Computed values

Crystal & Symmetry & System & Theory & Remark & Result & experiment \\
\hline
Rh2In3 & No. 164 & pressurized to 4 GPa & vdW-DF-cx & - & volume 18.4 Å^3/atom & - \\
n = 2 Ruddlesden–Popper Sr3Ti2O7 & - & biaxial ε∥ = +0.8%, (001) plane & DFT-HSE06 & - & calculated VBM–CBM gap 3.38 eV & unstrained Sr3Ti2O7 (I4/mmm): band gap 3.44 eV (powder, 295 K, diffuse reflectance) \\
SrMg2O3 & No. 71 & - & DFT-r2SCAN & - & E_f -2.96 eV per atom & - \\
MgTi2Zr & P4mm & - & DFT (LDA) & - & E_f 0.03 eV per atom & - \\
kesterite CZTS & - & biaxial ε∥ = +1.2%, (001) plane & DFT-r2SCAN & - & lowest zone-center optical phonon frequency (negative if imaginary) 76.38 cm^-1; average lattice thermal conductivity at 300 K 8.363 W m-1 K-1; κL (⊥ c, 300 K) 8.384 W m-1 K-1; c-axis lattice thermal conductivity at 300 K 8.321 W m-1 K-1; mean phonon thermal conductivity κph at 300 K, excluding phonon-isotope scattering 8.437 W m-1 K-1 & unstrained Cu2ZnSnS4 (I-4): thermal conductivity 4.72 W/(m K) (300 K), thermal conductivity 5.1 W/(m K) (single crystal, 295 K, 3-omega method) \\
RbTlPb2Cl6 & No. 146 & - & PET-OMAD-S (machine-learned potential) & - & volume 33.4 Å^3/atom & - \\
PdNi2AgCu2 & Cmmm & - & MACE-MPA-0 (machine-learned potential) & - & lowest zone-center optical phonon frequency (negative if imaginary) -70.29 cm^-1 & - \\
ZrO2 & Pca21 & +1.2% shear strain between [001] and [010] & DFT-r2SCAN & - & strain energy per atom 0.442 meV atom⁻¹; stress in shear 1.036 GPa & - \\
InSb3Se2Te4 & No. 160 & in the BiSb3Se2Te4 lattice & r²SCAN+D3(BJ) & without LO-TO splitting & highest-frequency Γ mode without LO–TO splitting 183 cm^-1 & - \\
Ti2Ta3VC4 & C2 & - & PET-OMat-S (machine-learned potential) & - & shear modulus (VRH average) 113.2 GPa; Hill-averaged Young's modulus 287.2 GPa; highest zone-center phonon frequency of the computed cell 716.5 cm^-1; TiTa2C2–TiV2C2 mixing energy (Immm endmembers as reference) 18.37 meV atom⁻¹; Hill-averaged Poisson ratio 0.269; polycrystalline longitudinal elastic wave velocity vl 6.027 km/s & - \\
Cu3Si2 & R-3m & - & MS-PBEl & - & volume 12.2 Å^3/atom & - \\
AuCoTe2 & No. 194 & - & PET-MAD-S 1.6 (machine-learned potential) & - & bulk modulus B0 74 GPa & - \\
MgAg2GeO4 & I-4 & - & PET-MAD-S 1.6 (machine-learned potential) & without LO-TO splitting & highest-frequency Γ mode without LO–TO splitting 756 cm^-1 & - \\
InMnGaF6 & P312 & - & AM05 & - & volume 16.9 Å^3/atom & - \\
Al2P & No. 164 & - & MS0 & - & near-Fermi-level density of states (DOS, window half-width ≈ 0.2 eV) 0.365 states/eV per atom & - \\
Cd3Mn3S2Se4 & No. 164 & - & DFT-HSE06 & not the ground state & volume 20.9 Å^3/atom & - \\
K4Br3Cl & No. 44 & - & DFT-PBEsol & - & hole conductivity effective mass (directional harmonic mean) 1.635 m_e; shear modulus (VRH average) 3.26 GPa; Hill-averaged Young's modulus 8.99 GPa; highest zone-center phonon frequency of the computed cell 143.6 cm^-1; KCl–KBr mixing energy (P63/mmc endmembers as reference) 3.565 meV atom⁻¹; Hill-averaged Poisson ratio 0.377 & - \\
MgZnO2 & P-4m2 & at 10 GPa & DD-r²SCANH & - & calculated VBM–CBM gap 5.18 eV & Mg0.5Zn0.5O (alloy): band gap 4.5 eV (film, metastable solid solution) \\
Na2SnTeO6 & No. 146 & - & SevenNet-l3i5 (machine-learned potential) & - & stiffness matrix element C44 16.06 GPa; Hill-averaged Poisson ratio 0.303; polycrystalline longitudinal elastic wave velocity vl 4.788 km/s; polycrystalline transverse sound velocity 2.545 km/s; elastic-constant Debye temperature TD 353.4 K & - \\
Rb4AuI3 & No. 65 & pressurized to 2 GPa & CAM-B3LYP & - & calculated VBM–CBM gap 6.64 eV & - \\
Ba2AuCuAs2 & No. 38 & - & DFT-HSE06 & - & calculated VBM–CBM gap 0.00 eV & - \\
TaNbPt2 & C2/m & +1.6% biaxial strain in the (001) plane & DFT-r2SCAN & - & a-axis lattice constant 9.413 Å; unit-cell edge length b 5.667 Å; unit-cell parameter c 6.833 Å; mass density 16.68 g cm⁻³; average distance from each atom to its closest neighbor 2.820 Å; min. Pt–1NN distance 2.816 Å & - \\
Ca2SnSb2 & No. 71 & - & MACE-MPA-0 (machine-learned potential) & - & bulk modulus B0 40 GPa & - \\
ZnIn4As4S & No. 160 & - & PET-OMat-S (machine-learned potential) & - & bulk modulus B0 49 GPa & - \\